DFT results

Q: What does r²SCAN give for the point defect C_N (site 1 of 3) in ordered Hf0.6Ti0.4N (C2/m, monoclinic) (site fraction 1/15)?
A: The density of electronic states g(E) within roughly 0.4 eV on either side of the Fermi level is 0.359 states/eV per atom.

Q: What does DFT-LDA give for Ir2Al9 (P21/c)?
A: The density of electronic states g(E) within roughly 0.4 eV on either side of the Fermi level is 0.226 states/eV per atom.

Task: estimate the PW91 result for a neutral Ga-on-P antisite in Ga4As3P (P-43m) (32-atom cell) (remark: doubtful: the moment doesn't fit the electron count, so bands are partly filled on this k-mesh).
Answer: computed E_LUMO − E_HOMO 0.000 eV

Q: What does GGA-PBEsol give for the neutral point defect Li_i in ordered Sn0.5Ge0.1Si0.4 (Cm, monoclinic) (30 atoms per supercell, pure elements as reference)?
A: The energy of formation is -0.14 eV.

Q: What does r²SCAN give for a nanosheet of ordered GeS0.5Se0.5 (P21/m, monoclinic) (N = 2 layers)?
A: The ionisation energy is 4.91 eV.
In the lab, GeS0.5Se0.5 (alloy, Pnma) shows an ionisation energy of 5.6 eV (XPS).

Q: What does PET-OMAD-S (machine-learned potential) give for BiSbTe2S (Cm, monoclinic) (remark: doubtful: it includes the strain energy of another functional's geometry)?
A: The alloy formation enthalpy from the R3m parent compounds BiSbTe3 and BiSbS3 is 22.79 meV atom⁻¹.

Q: What does DFT-LDA give for Ga2Al2NP3 (Cm, monoclinic) (remark: doubtful: it includes the strain energy of another functional's geometry)?
A: The heat of formation is -0.56 eV atom⁻¹.

Q: What does GGA-PBEsol give for the LiAuCuIn(110) surface (F-43m, cubic) (8.8 Å thick)?
A: The mean NN distance is 2.654 Å, the extent of the slab's atomic coordinates along the surface normal is 8.263 Å and the min. internuclear distance is 2.598 Å.

Q: What does GGA-PBE give for the ordered NaLiTe0.5Se0.5(11-20) surface (R3m, rhombohedral) (9.4 Å thick)?
A: The E_vac − E_CBM is 1.84 eV.

Q: What does GGA-PBEsol give for InGaN2 (P3m1)?
A: The heat of formation is -0.25 eV atom⁻¹.

Task: estimate the GGA-PBE result for the B2 PdAl(110) surface (Pm-3m, cubic) (4.4 Å thick).
Answer: mean NN distance 2.604 Å, extent of the slab's atomic coordinates along the surface normal 2.139 Å and min. internuclear distance 2.604 Å

Q: What does PBE+D2 give for a neutral Mo-on-S antisite in MoSSe (P-6m2) (24-atom cell, from the pure elements) (remark: doubtful: it includes the strain energy of another functional's geometry)?
A: The energy of formation is 5.10 eV.

Q: What does GGA-PBEsol give for NaLi2Sb (P63mc, hexagonal)?
A: The cell volume per atom is 22.6 Å³/atom.

Q: What does r²SCAN give for the CsO(010) surface (Immm, orthorhombic) (12.7 Å thick)?
A: The ionisation energy is 2.36 eV.

Q: What does r²SCAN give for cubic SrSi2?
A: The a is 6.544 Å.
When SrSi2 (P4332) is measured, a = 6.536 Å (single crystal, 295 K, single-crystal X-ray diffraction).

Q: What does RPBE give for KBiS2 (R-3m, rhombohedral)?
A: The computed Eg^dir is 1.811 eV.
Experiment gives KBiS2 (alloy, Fm-3m) a band gap of 1.23 eV (diffuse reflectance).

Task: estimate the GGA-PBEsol result for the (110) surface of B2 HfRu (Pm-3m) (6.8 Å film).
Answer: density of electronic states g(E) within roughly 0.2 eV on either side of the Fermi level 0.645 states/eV per atom

Task: estimate the SevenNet-l3i5 (machine-learned potential) result for KBiHf2O6 (Amm2, orthorhombic).
Answer: cell volume per atom 14.4 Å³/atom

Task: estimate the GFN1-xTB (tight binding) result for Sb substituting for Si (site 3 of 5) in Si5C2Ge3 (Cm) (1 in 15).
Answer: density of electronic states g(E) within roughly 0.4 eV on either side of the Fermi level 0.148 states/eV per atom

Task: estimate the PET-OMAD-S (machine-learned potential) result for the (010) surface of GaAl2PAs2 (Imm2) (18.0 Å film).
Answer: surface energy 0.80 J/m^2

Task: estimate the MACE-MPA-0 (machine-learned potential) result for SrLaSi4 (P2/c, monoclinic).
Answer: cell volume per atom 22.0 Å³/atom

Task: estimate the PET-MAD-S 1.6+D3(BJ) (machine-learned potential) result for Ag2MgGeTe4 (Ama2, orthorhombic).
Answer: heat of formation -0.31 eV atom⁻¹

Q: What does GGA-PBE give for the ordered Sb2Se0.5Te2.5(010) surface (Cm, monoclinic) (6.3 Å thick)?
A: The mean NN distance is 2.806 Å, the extent of the slab's atomic coordinates along the surface normal is 6.878 Å and the min. internuclear distance is 2.585 Å.

Q: What does BLYP give for Co substituting for B in BAl3N4 (P-43m) (1 in 4)?
A: The maximum atom-resolved spin moment is 2.646 μ_B.

Task: estimate the DFT-LDA result for the neutral point defect V_S in ordered W0.5Mo0.5STe (P-6m2, hexagonal) (24 atoms per supercell) (remark: doubtful: the moment doesn't fit the electron count, so bands are partly filled on this k-mesh).
Answer: total spin moment ms of the cell 0.560 μ_B and maximum atom-resolved spin moment 0.152 μ_B

Task: estimate the rSCAN result for the point defect Pb_Bi in Bi2Si3O9 (P63/m, hexagonal) (site fraction 1/4) (remark: doubtful).
Answer: total spin moment ms of the cell 1 μ_B

Task: estimate the CHGNet 0.3.0 (machine-learned potential) result for B20 NiSi (P213).
Answer: cell volume per atom 11.5 Å³/atom
In the lab, NiSi (Pnma) shows a volume of 12.09 Å³/atom (diffraction).

Q: What does GGA-PBE give for Sn2Si3CGe4 (Cm, monoclinic)?
A: The a is 20.66 Å, the cell parameter along the b axis is 3.898 Å, the unit-cell parameter c is 5.592 Å, the ρ is 4.766 g/cc, the mean NN distance is 2.293 Å and the angle β between the conventional lattice vectors a and c is 105.0 deg.

Q: What does GGA-PBEsol give for NiO (Fm-3m) (remark: not the ground state)?
A: The computed bandgap is 0.00 eV.
As measured, it has a band gap of 3.55 eV (dip-coated, fired at 400 C).

Q: What does revPBE give for the delta-CsPbI3(010) surface (9.5 Å thick) (remark: doubtful: it includes the strain energy of another functional's geometry)?
A: The surface energy is 0.08 J/m^2.

Q: What does GGA-PBE give for Rb substituting for Cs in CsOs2O6 (I41/amd) (1 in 4)?
A: The a is 7.254 Å, the unit-cell parameter c is 10.27 Å, the avg. dopant–NN distance (6 neighbors) is 3.161 Å and the relative variation of the volume per atom is -0.466 %.

Task: estimate the DFT-LDA result for a nanosheet of GeSb2Te4 (R3m, rhombohedral) (N = 2 layers) (remark: doubtful).
Answer: workfunction 5.35 eV